Calculated properties

With DFT (PBEsol), we obtain for magnesium cadmium telluride (MgCd2Te3) (#156) an electron band mass of 0.09 m_0.

With r2SCAN meta-GGA, we obtain for tetragonal ZrH2 an electronic DOS in a window of about ±0.2 eV centered on the Fermi energy of 0.198 states/eV per atom and an average Fermi velocity of 4.504 10⁵ m/s.

Calculations on WIr2Cu intermetallic (#123) with PET-MAD-S 1.6 (machine-learned potential) yield a softest optical mode frequency at q = 0 (negative if unstable) of 100.8 1/cm.

Calculations on cesium gold telluride (CsAu3Te2) (#164) with PET-OMat-S (machine-learned potential) yield a ΔHf of -0.44 eV per atom.

Calculations on Ti4CN3 (P4/mmm) with PET-OMAD-S (machine-learned potential) yield a ΔHf of -1.73 eV per atom.

With r²SCAN+rVV10, we obtain for B2AlP2As (P3m1) (remark: doubtful: it includes the strain energy of another functional's geometry) a ΔHf of -0.15 eV per atom.

With PBEsol on HSE06 bands + SOC, we obtain for calcium silicide (Ca2Si) (#225) a spherically averaged electron mobility μn (300 K) of 144.4 cm²/(V s).

In experiments on CsCl (Pm-3m) at ambient pressure, the band gap is 8.0 eV. Calculations on B2 CsCl (pressurized to 4.5 GPa) with HSE06 hybrid DFT yield a calculated lowest direct bandgap of 6.308 eV.

Measurements on unstrained TaCo3 (Pm-3m) find a volume of 12.36 Å³/atom (diffraction). With DFT (PBEsol), we obtain for L12 TaCo3 (#221) (under uniaxial strain of -1% in the [001] direction) a V/N of 11.5 Å^3/atom.

As measured, RbBr (Fm-3m) has a volume of 40.65 Å³/atom (diffraction). With DFT (PBEsol), we obtain for rock-salt RbBr (Fm-3m) a V/N of 40.2 Å^3/atom.

As measured, RbH (Fm-3m) has an optical gap of 4.91 eV (at an unstated temperature, by optical transmission). With DFT (PBE), we obtain for rock-salt RbH a calculated band gap of 2.92 eV.

Measurements on Mg0.25Zn0.75O (alloy, wurtzite, P63mc) find a band gap of 3.8 eV (film, 300 K, optical absorption). With DFT (PBEsol), we obtain for MgZn3O4 (Cm) a calculated band gap of 1.23 eV.

With DFT (PBEsol), we obtain for LiBC (#194) (pressurized to 12 GPa) a softest optical mode frequency at q = 0 (negative if unstable) of 211.6 1/cm, a directionally averaged lattice thermal conductivity κL at 300 K of 105.4 W/(m K), a basal-plane (⊥ c) lattice thermal conductivity at T = 300 K of 143.2 W/(m K), a c-axis component of the lattice thermal conductivity tensor at 300 K of 29.74 W/(m K) and a κl,avg (300 K, no isotope scattering) of 124.7 W/(m K).

In the lab, Nb (Im-3m) shows a = 3.299 Å (bcc) and a density of 8.57 g/cm³ (at STP). Calculations on Nb with DFT (PBEsol) yield a lattice parameter along the a axis of 3.269 Å, a mass per unit volume of 8.831 g/cm3, a mean nearest-neighbor separation of 2.831 Å and a mean bond length at the Nb site for 8-fold coordination of 2.831 Å.

Calculations on Pt2GeSi (P4/mmm) (on the lattice of Ru2GeSi) with PET-OMat-S (machine-learned potential) yield a softest optical mode frequency at q = 0 (negative if unstable) of 77.99 1/cm.

Experiment gives InBO3 (R-3c) a bulk modulus of 158 GPa (synchrotron powder XRD in a diamond anvil cell at room temperature). Calculations on calcite-type InBO3 (R-3c) with DFT (PBEsol) yield a bulk modulus B0 of 167 GPa.

With DFT (PBEsol), we obtain for yttrium gallium nitride (YGaN2) (#115) a direction-averaged n(0) of 2.682.

With DFT (PBEsol), we obtain for Al2BP3 (#119) a V/N of 17.2 Å^3/atom.

With DFT (PBE), we obtain for Hg (#191) (remark: without LO-TO splitting) a top zone-centre optical mode of 50 1/cm.

With DFT (PBEsol), we obtain for γ-VH2 (#225) an electron-phonon coupling strength λ of 0.308 and a conduction-electron mean free path at 300 K of 6.001 nm.

As measured, Nb3Al (Pm-3n) has a formation enthalpy of -77 kJ/mol (powder, 298 K, Knudsen effusion vapour pressure). Calculations on Nb3Al intermetallic (#71) with DFT (PBE) (remark: doubtful: it includes the strain energy of another functional's geometry) yield a ΔHf of -0.11 eV per atom.

With DFT (PBEsol), we obtain for ε-HfH2 (#139) an ab-plane ρ × λ of 19.19 10⁻¹⁶ Ω m² and a c-axis resistivity–mean free path product of 17.68 10⁻¹⁶ Ω m².

Calculations on B1 YAs with DFT (PBEsol) yield a longitudinal sound speed in the polycrystalline material of 5.232 km/s, a transverse sound velocity vt of the polycrystalline aggregate of 3.102 km/s and a Debye temperature derived from elastic moduli of 355.8 K.

With DFT (PBEsol), we obtain for LiSnP (P4/nmm) a ΔHf of -0.09 eV per atom.

With DFT (PBEsol), we obtain for TaSiC2 (#166) a softest optical mode frequency at q = 0 (negative if unstable) of 160.1 1/cm, a 300 K lattice-scattering resistivity in the basal plane of 18.23 μΩ cm, a ρc (phonon-limited, 300 K) of 14.32 μΩ cm, an electron-phonon coupling strength λ of 0.507 and a conduction-electron mean free path at 300 K of 6.988 nm.

In experiments on Ag (Fm-3m), the volume is 16.87 Å³/atom (diffraction). With r2SCAN meta-GGA, we obtain for Ag (Fm-3m) a V/N of 17.3 Å^3/atom.

Calculations on rock-salt BaTe (-2% biaxial strain parallel to (110)) with DFT-LDA yield a hole eff. mass (directional harmonic avg.) of 0.344 m_0, an E_strain of 6.999 meV per atom and a ⟨σ∥⟩ (tension positive) of -1.398 GPa.

Experimentally, SrS (Fm-3m) has a band gap of 4.1 eV. Calculations on rock-salt SrS (#225) with HSE06@PBE yield a calculated band gap of 3.48 eV.

Calculations on LaYCu2O4 (P2/m) with DFT-LDA yield a ΔHf of -2.61 eV per atom.

With DFT (PBEsol), we obtain for yttrium scandium indium nitride (YScInN3) (#107) (remark: doubtful) a relative permittivity εr (electronic contribution, averaged over directions) of 10.70, a directionally averaged lattice thermal conductivity κL at 300 K of 6.848 W/(m K), a basal-plane (⊥ c) lattice thermal conductivity at T = 300 K of 8.199 W/(m K), a c-axis component of the lattice thermal conductivity tensor at 300 K of 4.147 W/(m K), a κl,avg (300 K, no isotope scattering) of 6.851 W/(m K) and a direction-averaged n(0) of 3.271.

In experiments on ScAg (Pm-3m), the volume is 19.86 Å³/atom (diffraction). Calculations on B2 ScAg (Pm-3m) with PBE+rVV10L yield a V/N of 20.0 Å^3/atom.

Calculations on BeCdSSe (#156) with DFT (PBE) yield a hole eff. mass (directional harmonic avg.) of 0.381 m_0.